compound	symmetry	system	theory	mean atomic volume [Å^3/atom]	observed
BaFe2Si2O8	P-3c1	-	PBE+U	16.1	-
Sn<sub>5</sub>Si<sub>7</sub>	#8	-	PBEsol	25.5	-
Zr5C2N3	C2/m	+1.5% uniaxial strain along [100]	PBEsol	12.3	-
Ba<sub>2</sub>ZrPbO<sub>6</sub>	#123	-	PET-OMat-S (machine-learned potential)	15.8	-
Ba<sub>2</sub>Bi<sub>2</sub>O<sub>5</sub>	#14	biaxially strained by -1.2% in the (001) plane	r2SCAN	18.6	-
K<sub>4</sub>InTaCl<sub>12</sub>	#166	biaxially strained by +1.5% in the (0001) plane	PET-OMAD-S+D3(BJ) (machine-learned potential)	26.2	-
Nb3W3Co6Ag	Cm	-	r2SCAN	13.5	-
TaReTe<sub>4</sub>	#164	under 6 GPa	rev-vdW-DF2	23.4	-
BaAu<sub>2</sub>	#191	-	PW91	29.0	volume 27.44 Å³/atom (diffraction)
SrZn<sub>2</sub>Sb<sub>2</sub>	#164	-	PET-MAD-S 1.6 (machine-learned potential)	27.2	volume 27.06 Å³/atom (diffraction)
FeCo<sub>4</sub>Ni	#156	biaxially strained by +1% in the (0001) plane	EAM (force field)	11.3	-
TiTaO<sub>4</sub>	#65	biaxially strained by +1% in the (100) plane	SevenNet-0 (machine-learned potential)	11.6	-
Pt<sub>2</sub>BeGa	#225	-	WC	13.3	-
RbInH<sub>4</sub>	#119	-	PBEsol	18.0	-
RuCo<sub>4</sub>Si<sub>10</sub>	#166	uniaxial strain ε = -1.5% along [0001]	PBE	13.2	-
cadmium tin arsenide	#166	-	r2SCAN	22.8	-
GaAlO<sub>3</sub>	#167	-	PBE	9.5	-
Cd<sub>3</sub>Zn<sub>3</sub>S<sub>5</sub>Se	#156	-	PET-OMat-S (machine-learned potential)	23.7	-
ordered Mg<sub>0.5</sub>Zn<sub>0.5</sub>O	#156	biaxially strained by +1% in the (0001) plane	PBE	12.4	-
tantalum	#225	-	optB88-vdW	18.7	Ta (P-421m): volume 18.34 Å³/atom (diffraction)
Si<sub>4</sub>CSn<sub>3</sub>	#6	-	LDA	21.0	-
zinc-blende cadmium telluride	-	-	LDA	32.6	volume 34.01 Å³/atom (diffraction)
rock-salt germanium carbide	-	-	MACE-MPA-0 (machine-learned potential)	11.0	-
ReAg	#221	-	r2SCAN	15.5	-